Task: estimate the WC result for ordered Sn₀.₅Si₀.₅O₂ [Cmmm].
Answer: volume per atom 10 Å3/atom

Q: What does optB88-vdW give for HfSi₂C₃ [P3m1]?
A: The volume per atom is 12 Å3/atom.

Task: estimate the GGA-PBEsol result for NiAuSn₂ [P-3m1].
Answer: volume per atom 19 Å3/atom

Task: estimate the SevenNet-l3i5 (machine-learned potential) result for CrRh [Pmma] (at 4 GPa).
Answer: volume per atom 13 Å3/atom

In experiments on SnO (P4/nmm), the volume is 17.48 Å³/atom (diffraction).
Task: estimate the r2SCAN+rVV10+SOC result for tin monoxide [P6₃mc].
Answer: volume per atom 17 Å3/atom

Task: estimate the TM result for Zr₂AgCu [P4mm] (remark: doubtful: the cell isn't fully relaxed).
Answer: volume per atom 18 Å3/atom

Task: estimate the vdW-DF3-opt2 result for Mg₂CdZnO₄ [P-4m2] (P = 2 GPa).
Answer: volume per atom 13 Å3/atom

Q: What does rVV10 give for HgP₂ [P6₃/mmc] (P = 4 GPa)?
A: The volume per atom is 21 Å3/atom.